First-principles data

compound  symmetry  system  functional  result  experiment
B1 N1  -  B-site Ge (Ge(B)) in a sheet, sublattice concentration 1/16  PBE  calculated widest gap near the Fermi level 2.957 eV; calculated gap between filled and empty levels 0.934 eV  -
Co1 Mn1 Ti2  No. 123  -  MACE-MPA-0 (machine-learned potential)  bulk modulus 170 GPa  -
C54 TiGe₂  No. 70  -  r2SCAN  lattice constant a 5.031 Å; lattice constant b 8.617 Å; lattice constant c 8.755 Å  a = 8.611, b = 5.031, c = 8.789 Å (powder XRD, on the paper's own axes)
Bi2 Ga2 In1 Sb1  No. 156  Ga-site Pb (Pb(Ga)) (next to 4 Bi), sublattice concentration 1/8  LDA  density of states within about 0.4 eV of the Fermi level 0.149 states/eV per atom  -